First-principles data

Formula	Symmetry	Case	Functional	Result	observed
Mg2Cu	P6222	-	r2SCAN	volume 17.8 Å³ per atom	Mg2Cu (Fddd): volume = 18.22 Å³/atom (diffraction)
Ti3AuC2	P63/mmc	-	r2SCAN	formation energy -0.85 eV per atom	-
Y$_2$Ir$_3$Si$_5$	Ibam, No. 72	-	PBEsol	magnetic moment 0.00 μB per atom	-
LiTi2B6	P6/mmm	-	PBE	density 3.62 g/cm³; energy above competing phases 89 meV/atom; cohesive energy 6.21 eV/atom; states at Fermi level 0.17 per eV per atom	-
LiTlPo	R-3m	-	r2SCAN+rVV10	magnetic moment 0.00 μB per atom	-
LiB$_3$O$_5$	P1, No. 1	-	the learned potential PET-MAD, at its own relaxed structure and not DFT's	volume by a learned potential 8.80 Å³ per atom; formation energy by a learned potential -2.598 eV per atom; energy above rivals by a learned potential 72 meV per atom	LiB3O5 (Pna21): volume = 9.02 Å³/atom (148 K, diffraction); LiB3O5 (orthorhombic, Pna21): formation enthalpy = -2335.9 kJ/mol, or -2.69 eV/atom (298 K)
LiLa$_4$CoO$_8$	Cmmm, No. 65	-	r2SCAN+U	density 6.82 g/cm³; energy above competing phases -5 meV/atom	-
Cs$_2$AgTeCl	P6$_3$/mmc, No. 194	-	HSE06	calculated least direct gap 1.70 eV	-
ordered Cd$_{0.25}$Zn$_{0.75}$S	Pmn2$_1$, No. 31	-	r2SCAN	volume 20.9 Å³ per atom	-
RbNaCd$_3$O$_4$	Cm, No. 8	-	r2SCAN	magnetic moment 0.00 μB per atom	-
ScCo2	Fd-3m	no spin	PBE	density 6.76 g/cm³; cohesive energy 5.06 eV/atom; states at Fermi level 1.05 per eV per atom	-
Y(OH)F$_2$·H$_2$O	Pbcm, No. 57	-	r2SCAN+rVV10	calculated band gap 6.28 eV	-
Li2Gd2InSn	P-4m2	-	r2SCAN	magnetic moment 0.00 μB per atom	-
Cs$_2$C$_7$N$_{10}$	P1, No. 1	-	r2SCAN+rVV10	density 2.58 g/cm³; energy above competing phases 42 meV/atom; cohesive energy 5.59 eV/atom	-
Mn3O4	I41/amd	start: HSE06	DFT (HSE06)	band gap of the HSE06 run from which G0W0 starts 2.76 eV	-
Co$_2$NbSn	Fm$\bar{3}$m, No. 225	-	PBEsol+DMFT at 600 K with a fixed double counting, paramagnetic	paramagnet's gap by DMFT 0.0 eV; mass enhancement by DMFT 1.9; electronic heat capacity coefficient γ by DMFT, per formula unit 31.3 mJ/(mol K²); largest instantaneous local moment along one axis by DMFT 1.70 μB; paramagnet's largest lasting local moment along one axis by DMFT 0.6 μB	-
Sr$_4$Sb$_3$	I$\bar{4}$3d, No. 220	-	r2SCAN	formation energy -1.23 eV per atom	-
Ca$_2$PtN$_2$	I4/mmm, No. 139	-	r2SCAN	magnetic moment 0.00 μB per atom	-
LiTaIrGa	F$\bar{4}$3m, No. 216	-	r2SCAN	volume 14.3 Å³ per atom	-
CuGeTeO6	C2	-	r2SCAN	largest atomic moment 0.73 μB; magnetisation 0.00 T	-
NaZnAs	P4/nmm, No. 129	-	HSE06	volume 20.5 Å³ per atom	-
ordered TlSe$_{0.5}$S$_{0.5}$	Fmmm, No. 69	-	a fit to the RPA's screening (on r2SCAN's bands)	inverse range of the screening 1.20 Å⁻¹	-
ZrNbC2	I41/amd	-	r2SCAN	volume 12.1 Å³ per atom	-
FeNiB	Fmmm	-	r2SCAN	bulk modulus 246 GPa	-
Ba4CoO5	R-3m	-	r2SCAN+U	density 5.33 g/cm³	-
Li$_3$GdSb$_2$	P$\bar{3}$m1, No. 164	-	r2SCAN	magnetic moment 0.00 μB per atom	-
BiPO4	P21/m	-	r2SCAN	magnetic moment 0.00 μB per atom	-
Cs$_3$Cu$_3$As$_2$	R$\bar{3}$m, No. 166	-	PBE	density 4.86 g/cm³; cohesive energy 2.61 eV/atom	-
BaCa2Zn3Si3	P-6m2	-	r2SCAN	magnetic moment 0.00 μB per atom	-
LiTi$_2$O$_4$	Imma, No. 74	-	r2SCAN+U	formation energy -3.07 eV per atom	-
ZnPdF$_6$	R$\bar{3}$, No. 148	-	r2SCAN	density 4.91 g/cm³; energy above competing phases -79 meV/atom; cohesive energy 3.26 eV/atom	density = 4.9 g/cm³ (LiSbF6 type, X-ray)
Ba3SrCuO5	Pmmn	-	r2SCAN	lead of parallel spins over the best other order -56 meV per magnetic atom	-